## RuIr (P-6m2)
GGA-PBEsol results
lattice parameter a: 2.705 angstrom
c-axis length: 4.317 angstrom
volumetric mass density: 17.81 g/cc
avg. NN distance r_NN: 2.664 angstrom

## GeGa2Te4 (R3m), +1.6% biaxial strain in the (0001) plane
rev-vdW-DF2 results
lattice parameter a: 4.139 angstrom
c-axis length: 38.88 angstrom
volumetric mass density: 6.239 g/cc
avg. NN distance r_NN: 2.822 angstrom
shortest Ga–neighbor distance in the first coordination shell: 2.763 angstrom
maximum first-shell Ga–neighbour separation r_max: 3.065 angstrom

## Sc2Ti2O7 (C2/m), -0.75% biaxial strain in the (010) plane
r²SCAN results
lattice parameter a: 6.326 angstrom
lattice parameter b: 9.007 angstrom
c-axis length: 5.143 angstrom
volumetric mass density: 3.429 g/cc
avg. NN distance r_NN: 1.874 angstrom
shortest Sc–neighbor distance in the first coordination shell: 2.052 angstrom

## MgZnO2 (P3m1), -3% biaxial strain in the (0001) plane
DFT-LDA results
lattice parameter a: 3.133 angstrom
c-axis length: 20.96 angstrom
volumetric mass density: 4.536 g/cc
avg. NN distance r_NN: 1.931 angstrom
shortest O–neighbor distance in the first coordination shell: 1.918 angstrom
maximum first-shell O–neighbour separation r_max: 1.949 angstrom

## MnSe (manganese selenide) (R-3m)
GGA-PBEsol results
lattice parameter a: 3.751 angstrom
c-axis length: 9.151 angstrom
volumetric mass density: 5.982 g/cc
avg. NN distance r_NN: 2.649 angstrom
expt.: MnSe (cubic, Fm-3m): density = 5.45 g/cm³ (298 K)

## β-potassium carbonate
r²SCAN results
lattice parameter a: 5.597 angstrom
lattice parameter b: 10.05 angstrom
c-axis length: 6.740 angstrom
volumetric mass density: 2.466 g/cc
avg. NN distance r_NN: 1.774 angstrom
lattice parameter β (conventional cell): 101.0 deg
expt.: K2CO3 (P21/c): density = 2.4 g/cm³

## HfS2 (hafnium disulfide) (P42/nmc)
GGA-PBE results
lattice parameter a: 4.374 angstrom
c-axis length: 6.412 angstrom
volumetric mass density: 6.569 g/cc
avg. NN distance r_NN: 2.528 angstrom
smallest separation between any hafnium atom and another atom: 2.528 angstrom
expt.: HfS2 (P-3m1): density = 6.03 g/cm³

## TaSiC2 (P3m1)
GGA-PBE results
lattice parameter a: 3.217 angstrom
c-axis length: 16.66 angstrom
volumetric mass density: 7.776 g/cc
avg. NN distance r_NN: 1.970 angstrom

## anhydrite (calcium sulfate) (Cmcm), -1.6% uniaxial strain along [100]
r²SCAN results
lattice parameter a: 6.886 angstrom
lattice parameter b: 6.233 angstrom
c-axis length: 7.011 angstrom
volumetric mass density: 3.005 g/cc
avg. NN distance r_NN: 1.620 angstrom
shortest S–neighbor distance in the first coordination shell: 1.474 angstrom
expt.: CaSO4 (Cmcm): a = 6.993, b = 6.241, c = 7.001 Å (diffraction, on the paper's own axes); unstrained CaSO4 (orthorhombic, Cmcm): density = 2.96 g/cm³ (298 K)

## NaYSn2O6 (P4/mmm)
GGA-PBEsol results
lattice parameter a: 3.982 angstrom
c-axis length: 8.108 angstrom
volumetric mass density: 5.752 g/cc
avg. NN distance r_NN: 2.159 angstrom

## HfWO4 (Pc), +1% biaxial strain in the (001) plane
GGA-PBE results
lattice parameter a: 5.112 angstrom
lattice parameter b: 5.120 angstrom
c-axis length: 5.283 angstrom
volumetric mass density: 10.49 g/cc
avg. NN distance r_NN: 2.065 angstrom
shortest W–neighbor distance in the first coordination shell: 1.992 angstrom

## Zn2SSe (P3m1), -1.5% biaxial strain in the (0001) plane
DFT-LDA results
lattice parameter a: 3.781 angstrom
c-axis length: 6.377 angstrom
volumetric mass density: 5.084 g/cc
avg. NN distance r_NN: 2.314 angstrom
shortest S–neighbor distance in the first coordination shell: 2.289 angstrom
maximum first-shell S–neighbour separation r_max: 2.308 angstrom

## TiSiO4 (P-6m2)
GGA-PBE results
lattice parameter a: 5.629 angstrom
c-axis length: 9.142 angstrom
volumetric mass density: 1.853 g/cc
avg. NN distance r_NN: 1.674 angstrom
shortest O–neighbor distance in the first coordination shell: 1.619 angstrom
maximum first-shell O–neighbour separation r_max: 1.816 angstrom

## ZrTe2 (zirconium ditelluride) (P-3m1)
PBE+D3(BJ) results
lattice parameter a: 3.876 angstrom
c-axis length: 6.541 angstrom
volumetric mass density: 6.762 g/cc
avg. NN distance r_NN: 2.887 angstrom
shortest Zr–neighbor distance in the first coordination shell: 2.887 angstrom
maximum first-shell Zr–neighbour separation r_max: 2.887 angstrom
expt.: a = 3.95 Å (CdI2 type), density = 6.38 g/cm³

## roquesite (copper indium sulfide), +2% biaxial strain in the (001) plane
GGA-PBE results
lattice parameter a: 5.692 angstrom
c-axis length: 10.95 angstrom
volumetric mass density: 4.542 g/cc
avg. NN distance r_NN: 2.392 angstrom
shortest Cu–neighbor distance in the first coordination shell: 2.348 angstrom
maximum first-shell Cu–neighbour separation r_max: 2.348 angstrom
expt.: unstrained CuInS2 (chalcopyrite, I-42d): a = 5.51 Å; unstrained CuInS2 (roquesite, chalcopyrite type, I-42d): density = 4.74 g/cm³ (from X-ray cell)

## Sn4CuAu3 (P-3m1)
GGA-PBE results
lattice parameter a: 4.359 angstrom
c-axis length: 11.00 angstrom
volumetric mass density: 10.36 g/cc
avg. NN distance r_NN: 2.765 angstrom
shortest Sn–neighbor distance in the first coordination shell: 2.795 angstrom
maximum first-shell Sn–neighbour separation r_max: 2.905 angstrom

## Ba2SnTiO6 (P4/mmm), at 3 GPa
GGA-PBEsol results
lattice parameter a: 5.691 angstrom
c-axis length: 4.041 angstrom
volumetric mass density: 6.818 g/cc
avg. NN distance r_NN: 2.156 angstrom
mean Ba-site bond distance (CN = 12): 2.850 angstrom

## CoPt2Ni (Cm)
GGA-PBEsol results
lattice parameter a: 8.793 angstrom
lattice parameter b: 2.668 angstrom
c-axis length: 4.505 angstrom
volumetric mass density: 16.27 g/cc
avg. NN distance r_NN: 2.568 angstrom
lattice parameter β (conventional cell): 101.4 deg

## AlB5N6 (Amm2), at 4 GPa
rev-vdW-DF2 results
lattice parameter a: 5.945 angstrom
lattice parameter b: 2.584 angstrom
c-axis length: 13.73 angstrom
volumetric mass density: 2.599 g/cc
avg. NN distance r_NN: 1.472 angstrom
shortest B–neighbor distance in the first coordination shell: 1.373 angstrom

## Li2CoRhO4 (C2/m), -0.5% biaxial strain in the (100) plane
GGA-PBE results
lattice parameter a: 9.567 angstrom
lattice parameter b: 2.930 angstrom
c-axis length: 5.141 angstrom
volumetric mass density: 5.611 g/cc
avg. NN distance r_NN: 1.994 angstrom
shortest Li–neighbor distance in the first coordination shell: 2.087 angstrom

## AsI3 (R-3), +0.8% uniaxial strain along [1-100]
r2SCAN+D3(BJ) results
lattice parameter a: 7.234 angstrom
c-axis length: 20.65 angstrom
volumetric mass density: 4.874 g/cc
strain averaged over the two transverse directions: -0.093 %
expt.: unstrained AsI3 (R-3): a = 7.215, c = 21.468 Å; unstrained AsI3 (hexagonal, R-3): density = 4.73 g/cm³ (298 K)

## B3N2P (Imm2)
DFT-LDA results
lattice parameter a: 2.755 angstrom
lattice parameter b: 8.348 angstrom
c-axis length: 3.918 angstrom
volumetric mass density: 3.370 g/cc
avg. NN distance r_NN: 1.631 angstrom

## yavapaiite-type BaSnP2O8, +2.4% uniaxial strain along [001]
GGA-PBEsol results
lattice parameter a: 8.180 angstrom
lattice parameter b: 5.228 angstrom
c-axis length: 8.066 angstrom
volumetric mass density: 4.306 g/cc
avg. NN distance r_NN: 1.683 angstrom
shortest Sn–neighbor distance in the first coordination shell: 2.008 angstrom
expt.: BaSnP2O8 (C2/m): a = 8.214, b = 5.246, c = 7.894 Å (single crystal, single-crystal X-ray diffraction, on the paper's own axes); unstrained BaSnP2O8 (C2/m): density = 4.369 g/cm³ (single crystal, 298 K, X-ray density, single-crystal X-ray diffraction)

## Mg2CdZnO4 (Cm)
GGA-PBE results
lattice parameter a: 12.23 angstrom
lattice parameter b: 3.380 angstrom
c-axis length: 5.846 angstrom
volumetric mass density: 4.527 g/cc
avg. NN distance r_NN: 2.016 angstrom
lattice parameter β (conventional cell): 118.2 deg